sillenite-type Bi12GeO20: theory against experiment

Poisson's ratio. Calculations give 0.267 with MS2, 0.274 with LAK, 0.27 with r²SCAN, 0.273 with r²SCAN+D4, 0.267 with GGA-PBE, 0.27 with DFT-LDA, 0.29 with BLYP, 0.27 with r²SCAN+D3, 0.262 with HSE06+D3, 0.281 with PBE0, 0.283 with HSE, 0.265 with GGA-PBEsol, 0.27 with SCAN and 0.262 with BEEF-vdW. Experiment gives 0.216 (cubic, single crystal, 295 K, Hill average of single-crystal constants, adiabatic, resonance).

Shear modulus. Calculations give 27.7 GPa with BEEF-vdW, 32.9 GPa with r²SCAN0, 27.4 GPa with GGA-PBE, 29.7 GPa with PBE0, 37.8 GPa with DFT-LDA, 30.8 GPa with LAK, 33.1 GPa with r²SCANh, 34 GPa with optB86b-vdW, 35.4 GPa with vdW-DF-cx, 33 GPa with r²SCAN, 32.3 GPa with rVV10, 33.8 GPa with GGA-PBEsol, 28.9 GPa with HSE and 33.8 GPa with vdW-DF3-opt2. Measurements give 34.95 GPa (cubic, single crystal, 295 K, Hill average of single-crystal constants, adiabatic, resonance) and 32 GPa.

C44. Calculations give 21.3 GPa with GGA-PBE, 24 GPa with LAK, 27.4 GPa with revPBE+D3, 28 GPa with vdW-DF-cx, 20.9 GPa with HSE, 21.6 GPa with PBE0, 24.2 GPa with AM05, 26.6 GPa with vdW-DF3-opt2, 20.8 GPa with vdW-DF2, 26.1 GPa with rev-vdW-DF2, 25.2 GPa with r²SCAN, 29.8 GPa with DFT-LDA, 26.7 GPa with GGA-PBEsol and 29.9 GPa with HSE06+D3. In the lab it is 25.5 GPa (single crystal, constant electric field), 25.52 GPa, 24.9 GPa (cubic, single crystal, 298 K) and 25 GPa (single crystal).

C12. Calculations give 17.1 GPa with RPBE, 19.1 GPa with BLYP, 28.7 GPa with GGA-PBEsol, 32.6 GPa with r²SCAN+rVV10, 26.6 GPa with PBE0, 28.3 GPa with LAK, 22.2 GPa with BEEF-vdW, 26.1 GPa with HSE, 29.4 GPa with r²SCAN, 33.9 GPa with DFT-LDA, 23.2 GPa with vdW-DF2, 23.3 GPa with GGA-PBE, 24.2 GPa with AM05 and 29.1 GPa with MS2. In the lab it is 30.5 GPa (single crystal, constant electric field) and 29.42 GPa (single crystal, 300 K).

Volume. Calculations give 16.12 Å³/atom with PBE0, 15.49 Å³/atom with HSEsol, 15.7 Å³/atom with GGA-PBEsol, 16.04 Å³/atom with r²SCAN, 15.73 Å³/atom with r²SCAN+D3, 16.15 Å³/atom with HSE, 15.99 Å³/atom with AM05, 15.79 Å³/atom with r²SCAN0, 16.22 Å³/atom with optB88-vdW, 16.72 Å³/atom with GGA-PBE, 15.11 Å³/atom with DFT-LDA, 16.88 Å³/atom with LAK, 16.06 Å³/atom with rev-vdW-DF2 and 15.67 Å³/atom with r²SCAN+rVV10. Experiment gives 15.82 Å³/atom (diffraction).

Young's modulus. Calculations give 51.2 GPa with BLYP, 76.1 GPa with PBE0, 82.2 GPa with rVV10, 83.8 GPa with rev-vdW-DF2, 85.7 GPa with MS2, 84.7 GPa with r²SCANh, 96.1 GPa with DFT-LDA, 85.6 GPa with GGA-PBEsol, 85.1 GPa with revTPSS, 74.2 GPa with HSE, 69.5 GPa with GGA-PBE, 84 GPa with r²SCAN, 98.1 GPa with HSE06+D3 and 91.7 GPa with r²SCAN+D3. Measurements give 82 GPa.

Bulk modulus. Calculations give 49.7 GPa with GGA-PBE, 56.9 GPa with HSE, 61.4 GPa with optB86b-vdW, 60.6 GPa with vdW-DF3-opt2, 59.8 GPa with rVV10, 63.4 GPa with SCAN, 69.8 GPa with DFT-LDA, 58 GPa with PBE0, 65.7 GPa with HSEsol, 58 GPa with LAK, 60.6 GPa with GGA-PBEsol, 61.2 GPa with MS2, 48.6 GPa with vdW-DF2 and 62 GPa with r²SCAN. Experiment gives 63.3 GPa.

Density. Calculations give 9.16 g/cm³ with r²SCANh, 9.1 g/cm³ with r²SCAN, 9.04 g/cm³ with HSE, 9.42 g/cm³ with HSEsol and 9.31 g/cm³ with r²SCAN+rVV10. Experiment gives 9.22 g/cm³.

Thermal expansion at 300 K. Calculations give 16 10⁻⁶/K with r²SCAN. Experiment gives 16.8 10⁻⁶/K (295 K).

C11. Calculations give 121 GPa with PBE0, 125 GPa with MS2, 140 GPa with r²SCAN+rVV10, 103 GPa with GGA-PBE, 128 GPa with r²SCAN, 126 GPa with revPBE+D3, 86.3 GPa with revPBE, 137 GPa with r²SCAN+D3, 122 GPa with rev-vdW-DF2, 124 GPa with revTPSS, 124 GPa with GGA-PBEsol, 119 GPa with HSE, 129 GPa with SCAN and 141 GPa with DFT-LDA. Experiment gives 128.48 GPa (single crystal).